Computed values

| formula | symmetry | case | expt. | functional | remark | result |
|---|---|---|---|---|---|---|
| C22H14N2 | P21/c | at 1 GPa | - | non-SCC DFTB+LJ (tight binding) | doubtful | CBM effective mass 8.24 mₑ |
| TaV8Mo | C2/m | - | - | DFT (PBEsol) | - | average volume per atom 13.7 Å^3/atom |
| tantalum disulphide | R3̄m | - | - | BEEF-vdW | - | electronic DOS in a window of about ±0.2 eV centered on the Fermi energy 0.531 states/eV per atom; average vF 4.947 10⁵ m/s |
| CsK2TlCl4 | P2/m | - | - | DFT (r2SCAN) | - | minimum first-shell distance around K 3.119 Å; distance from potassium to the furthest atom in its first coordination sphere 3.224 Å |
| Co₃Pt₂Fe₃ | R3̄m | - | - | hybrid DFT (HSE06) | - | average volume per atom 13.3 Å^3/atom |
| FeCoPt | P6₃/mmc | at 4.5 GPa | - | PBEsol+SOC | - | calculated Eg 0.00 eV |
| MgV₂O₄ | I4₁/amd | at 5 GPa | MgV2O4 (I41/amd) at ambient pressure: ordered moment 0.7 μB (for V, neutron diffraction) | DFT (r2SCAN) | - | max. atomic spin moment ms 1.740 μ_B |
| PtMo₂Si₂ | C2/m | - | - | PET-OMat-S (machine-learned potential) | - | average volume per atom 14.8 Å^3/atom |
| indium(II) selenide | C2/m | -2% [100] uniaxial strain | - | HSE06+D3 | - | strain energy 2.037 meV/atom; uniaxial stress σ (positive in tension) -1.167 GPa |
| MoPt₃Co₂ | P6̄m2 | - | - | PET-OMat-S (machine-learned potential) | - | incompressibility 216 GPa |
| PtCu₃ | Pmm2 | -1% [010] uniaxial strain | - | optB88-vdW | - | electronic DOS in a window of about ±0.2 eV centered on the Fermi energy 0.330 states/eV per atom; average vF 6.454 10⁵ m/s |
| SrMoFeP₂ | I4̄m2 | moments aligned ↑↑↓ | - | HISS | - | calculated Eg 0.00 eV |
| KNaTlPO₄ | I4̄ | - | - | WC | - | CBM effective mass 0.78 mₑ |
| Ba₂ScFeO₆ | P4/mmm | parallel magnetic moments | - | DFT (PBEsol) | - | lattice parameter a 5.601 Å; cell length c 4.061 Å; density ρ 6.145 g/cm³; ⟨dNN⟩ 2.088 Å |
| La₈P₂Te₄SeS | C2/m | - | - | r2SCAN+SOC | doubtful: it includes the strain energy of another functional's geometry | heat of formation -2.01 eV atom⁻¹ |
| ZnSnS₂ | Pmmm | - | - | DFT (r2SCAN) | - | average volume per atom 20.3 Å^3/atom |